Compound; Symmetry; Case; measured; Method; Calculated band gap [eV]
Co2Ni3As2; Ibam; -; -; r2SCAN; 0.00
tetragonal RhPdAs (100) surface; P4/nmm; 9.6 Å film; -; PBEsol; 0.00
hexagonal WPt3 (0001) surface; P6_3/mmc; 9.2 Å film; -; HSE06; 0.00
tetragonal HfTi4N4 (001) surface; I4/m; 4.2 Å film; -; PBEsol; 0.00
orthorhombic NbPtSi (010) surface; Pnma; 7.6 Å film; -; HSE06; 0.00
monoclinic Al3AsP2; Cc; -; -; HSE06@PBE; 2.19
hexagonal NiZn2Al6; P-62m; -; -; HSE12s; 0.00
Al3NiPt; P3m1; -; -; r2SCAN; 0.00
tetragonal indium(III) antimonide (001) surface; P4_2/mnm; 11.6 Å film; bulk InSb (cubic, F-43m): band gap 0.18 eV (300 K); HSE06; 0.77
C40 tantalum disilicide; -; -; band gap 0 eV (a metal, no gap); PBEsol; 0.00
CoNi2Au3Sn6; C2/m; (100) surface, 6.3 Å film; -; HSE03; 0.00
B19 MoRh (100) surface; Pmma; 6.6 Å film; bulk MoRh (phase not stated): band gap 0 eV (a metal, no gap); HSE03; 0.00
rhombohedral GeCr2VS6; R3; -; -; HSE06; 0.00
rhombohedral CoAgCu2; R3m; -; -; r2SCAN; 0.00
trigonal ordered Cd0.5Hg0.5S0.25Se0.75 (11-20) surface; P3m1; 4.3 Å film; -; HSE06; 2.64
triclinic Ge2ZrSnS2Se6; P1; -; -; HSE06; 0.69